compound & space group & case & method & result & experiment \\
\hline
Sc$_{2}$Ba$_{3}$O$_{5}$F$_{2}$ & No. 139 & neutral oxygen-site vacancy & DFT-r2SCAN & change of the net moment by a vacancy 0.00 μB & - \\
FeTaB & No. 189 & - & DFT-r2SCAN & density 12.49 g/cm³; energy above competing phases 32 meV/atom; cohesive energy 6.84 eV/atom; states at Fermi level 0.39 per eV per atom & - \\
ZnC$_{6}$O$_{3}$NH$_{14}$Cl & No. 2 & - & DFT-HSE06 & calculated least direct gap 6.55 eV & - \\
Sc$_{2}$GeSe$_{4}$ & No. 227 & phosphorus substituting for selenium & r²SCAN+rVV10, against HSE06's band edges & defect's acceptor level, above the valence-band top 0.17 eV; defect's deepest level, from the nearer band edge 0.17 eV; peak of the defect's emission 0.93 eV; defect's classical barrier to capture 1.48 eV & - \\
MgAg$_{2}$Te$_{2}$ & No. 164 & (10$\bar{1}$1) surface plane & r²SCAN+rVV10 & ionization energy 5.01 eV & - \\
Ni$_{2}$Te$_{4}$Br & No. 166 & - & r²SCAN+rVV10 & shear modulus 21 GPa; Young's modulus 55 GPa & - \\
Sc4C3 & I-43d & - & derived from HSE06, and from the study of doping limits (r²SCAN+rVV10, against HSE06's band edges) & span between the two doping limits 1.81 eV & - \\
CsCl-type BePd & - & - & DFT-r2SCAN & volume 11.1 Å³/atom & volume = 11.13 Å³/atom (diffraction) \\
TiMg & No. 67 & - & r²SCAN, for its lowest face & surface energy 1.06 J/m²; work function 4.13 eV & - \\
Cu$_{3}$Y$_{7}$Te$_{12}$ & No. 1 & - & DFT-HSE06 & calculated least direct gap 1.77 eV & - \\
ilmenite-type SnZnO$_{3}$ & - & - & r²SCAN+rVV10 & density 6.81 g/cm³; energy above competing phases 47 meV/atom; cohesive energy 4.49 eV/atom & - \\
Al$_{7}$Ta$_{6}$ & No. 166 & - & the RPA on formation and cohesion (on r²SCAN's orbitals) & formation energy by the RPA -0.26 eV per atom; cohesive energy by the RPA 5.72 eV per atom & - \\
Bi$_{2}$TeSe$_{2}$ & No. 160 & - & optB86b-vdW & volume 30.8 Å³/atom & Bi2TeSe2 (R-3m): volume = 29.43 Å³/atom (diffraction) \\
SrAl2Ge2 & P-3m1 & - & DFT-r2SCAN & shear modulus 44 GPa; Young's modulus 107 GPa & - \\
Mo$_{4}$Gd$_{2}$O$_{15}$ & No. 2 & - & r²SCAN+U & bulk modulus 63 GPa & - \\
CuAg$_{2}$SbSe$_{4}$ & No. 121 & neutral silver-site vacancy, Ag-rich limit & r²SCAN+rVV10 & defect formation energy 0.33 eV & - \\
Cu$_{16}$Ag$_{8}$Sb$_{8}$Te$_{32}$Cl & No. 8 & NM calculation & r²SCAN+rVV10 & energy of formation -0.04 eV/atom & - \\
VTiI$_{6}$ & No. 146 & - & DFT-r2SCAN & largest atomic moment 2.51 μB; magnetisation 0.12 T; lead of parallel spins over the best other order 3 meV per magnetic atom & - \\
As4Se4 & P21/c & (021) surface & r²SCAN+rVV10 & surface energy 0.18 J/m2 & - \\
Al$_{4}$FeY & No. 51 & - & DFT-r2SCAN & density 4.08 g/cm³; energy above competing phases 42 meV/atom; cohesive energy 4.25 eV/atom; states at Fermi level 0.37 per eV per atom & - \\
Mo$_{2}$Mg$_{4}$O$_{9}$ & No. 165 & - & DFT-HSE06 & energy of formation -2.35 eV/atom & - \\
K4(CO3)2·3H2O & C2/c & - & r²SCANh & calculated least direct gap 5.84 eV; density 2.23 g/cm³; energy above competing phases -16 meV/atom & density = 2.13 g/cm³ (monoclinic) \\
CsSbF6 & R-3 & - & G0W0@r²SCAN & calculated band gap by G0W0 10.50 eV & - \\
VBiSrO$_{5}$ & No. 61 & element: O, face: (0 1 0) & r²SCAN+U & energy of a vacancy of O in a face 4.77 eV & - \\
colquiriite-type GaCaLiF$_{6}$ & - & - & DFT-HSE06 & calculated band gap 9.16 eV & - \\
Hf$_{8}$C$_{5}$ & No. 166 & - & DFT-r2SCAN & volume 15.2 Å³/atom & - \\
chalcopyrite InCuSe$_{2}$ & - & (1 0 2) surface plane & r²SCAN+rVV10 & surface energy 0.59 J/m2 & - \\
BiAu$_{2}$Pd$_{3}$ & No. 164 & - & DFT-r2SCAN & energy of formation -0.16 eV/atom & - \\
GdSbO$_{4}$ & No. 15 & - & DFT-r2SCAN & density 7.43 g/cm³; energy above competing phases 39 meV/atom; cohesive energy 5.52 eV/atom & - \\
Mo$_{6}$CsTe$_{7}$ & No. 148 & - & DFT-r2SCAN & bulk modulus 30 GPa & - \\
RuBiO$_{4}$ & No. 2 & - & DFT-r2SCAN & largest atomic moment 1.23 μB; magnetisation 0.00 T; lead of parallel spins over the best other order -169.5 meV per magnetic atom & - \\
SnH4 & C2/c & (10-1) surface & r²SCAN+rVV10 & ionization energy 7.45 eV & - \\